Simulation summary

## 2H-WSe2 [P63/mmc], +3.6% biaxial strain in the (0001) plane, other dimensions held
PET-OMat-S+D3(BJ) (machine-learned potential) results
remark: without LO-TO splitting
top zone-centre optical mode: 293 1/cm
experimental value: unstrained WSe2 (P63/mmc): highest zone-centre phonon = 310 cm⁻¹ (resonant Raman scattering)

## cubic Ag3Pt [Pm-3m]
SevenNet-l3i5 (machine-learned potential) results
volume per atom: 17 Å^3/atom

## chloromagnesite (Cl2Mg), +3% (0001) biaxial strain, out-of-plane dimension fixed
HSE06@PBE results
calculated band gap Eg: 6.6 eV
experimental value: unstrained Cl2Mg (R-3m): band gap = 7.5 eV (estimated from Cl K X-ray emission and absorption spectra)

## TiNbGe2Si2 [C2], +0.5% uniaxial strain along [100]
DFT-PBE results
calculated band gap Eg: 0.0 eV